Simulation summary

Q: What does BEEF-vdW give for half-Heusler TaIrGe?
A: The E_form is -0.53 eV per atom.

Task: estimate the DFT (PBEsol) result for the (10-12) surface of AlTi4N3 in P63/mmc.
Answer: vacuum work function 3.36 eV

Task: estimate the HSEsol result for LiLaAg15Ga8Al7Se32 in P1.
Answer: D_calc 5.35 g/cm^3 and energy above the convex hull of competing phases 27 meV/atom

Q: What does r2SCAN meta-GGA give for Pr(SeH)Se in P63/m?
A: The area-averaged γ of the equilibrium crystal shape (ECS) is 0.23 J m⁻², the largest {hkl} Wulff area fraction is 82 %, the equilibrium crystal shape (ECS) flatness is 1, the elongation of the equilibrium crystal shape is 3.54, the Wadell sphericity of the Wulff polyhedron is 0.77 and the formation energy of a 5 nm nanoparticle is -1.318 eV per atom.

Task: estimate the r2SCAN+U result for Sr8GaV3O16 in C2/m.
Answer: D_calc 5.30 g/cm^3 and energy above the convex hull of competing phases 15 meV/atom

Task: estimate the r2SCAN+rVV10 result for PdO2 in Pnnm.
Answer: E_form -0.48 eV per atom

Q: What does r2SCAN meta-GGA give for WAs2O7 in P21/c?
A: The D_calc is 5.18 g/cm^3, the energy above the convex hull of competing phases is 69 meV/atom and the atomization energy per atom is 4.96 eV per atom.

Task: estimate the r2SCAN meta-GGA result for Zr6Al4N3 in Cmcm.
Answer: bulk modulus B 155 GPa

Q: What does r2SCAN+U give for NaCaScWO6 in P21?
A: The bulk modulus B is 144 GPa.

Q: What does r2SCAN+rVV10 give for GaVI2Br in Cmcm?
A: The D_calc is 4.53 g/cm^3, the energy above the convex hull of competing phases is 136 meV/atom and the atomization energy per atom is 3.11 eV per atom.

Task: estimate the r2SCAN meta-GGA result for GdY6HfSi8O28 in P1.
Answer: cell volume per atom 12.8 A^3/atom

Q: What does r2SCAN meta-GGA give for Pd5AuPb2 in P4/mmm?
A: The total magnetic moment per atom is 0.00 μB/atom.

Task: estimate the r2SCAN meta-GGA result for W2Se3S in R3m.
Answer: D_calc 8.31 g/cm^3, energy above the convex hull of competing phases 2 meV/atom and atomization energy per atom 5.10 eV per atom

Q: What does r2SCAN meta-GGA give for KCaGd2ScHfO8 in P-421m (remark: the magnetic order is undecided)?
A: The maximum local moment m_max is 6.86 Bohr magnetons, the magnetization is 0.00 T and the FM stabilisation energy against the most favourable competing order is -1 meV per magnetic atom.

Task: estimate the HSE06 hybrid DFT result for wolframite-type NiMoO4.
Answer: total magnetic moment per atom 0.00 μB/atom

Q: What does an estimate of Ce³⁺'s light (PBEsol ΔSCF and a learned potential's force constants) give for Cs2BaCaH6 in Fm-3m?
A: The estimated ΔE_Stokes(Ce³⁺) is 0.61 eV and the predicted full width at half maximum of each of the two Ce³⁺ emission sub-bands at room temperature is 430 meV.

Task: estimate the r2SCAN+rVV10 result for Sc3TaC3 in P21/m.
Answer: total magnetic moment per atom 0.00 μB/atom

Q: What does r2SCAN+rVV10 give for the (102) surface plane of Na4Li3Ba8AgTe8F8 in P-42m?
A: The E_surf is 0.62 J m⁻².

Q: What does r2SCAN+rVV10 give for the (0001) surface plane of Ni3GeTe2 in P63/mmc (treated as non-magnetic)?
A: The E_surf is 0.24 J m⁻².

Task: estimate the r2SCAN+rVV10 result for Ti6PdZn in Pm-3.
Answer: maximum local moment m_max 0.39 Bohr magnetons, magnetization 0.00 T, magnitude of the spin polarisation of the Fermi-level density of states 0.00 % and FM stabilisation energy against the most favourable competing order -6 meV per magnetic atom

Task: estimate the r2SCAN+U (on a learned potential's structures, which DFT didn't relax again where its forces were small, with any size correction from that potential's own relaxations) result for NiVO3 in P-1.
Answer: activation barrier for oxygen vacancy migration in three dimensions 1.25 eV

Q: What does r2SCAN meta-GGA give for interstitial helium in FeNiP6 in C2/m?
A: The Δμ_tot of the cell upon incorporation of a single He atom is 0.00 Bohr magnetons.

Task: estimate the r2SCANh result for B2O3 in P-6.
Answer: calculated smallest direct band-gap energy Eg,dir 7.40 eV, D_calc 1.62 g/cm^3 and energy above the convex hull of competing phases 38 meV/atom
Experiment gives B2O3 (amorphous) a density of 1.84 g/cm³ (glass, relative density).

Q: What does r2SCAN meta-GGA give for the (10-1) surface plane of NiSc6S5 in C2/m (remark: on (10−1), with the saddle 0.33 eV below the gas)?
A: The ΔE‡_diss from NH3(g) (r²SCAN) is 0.00 eV.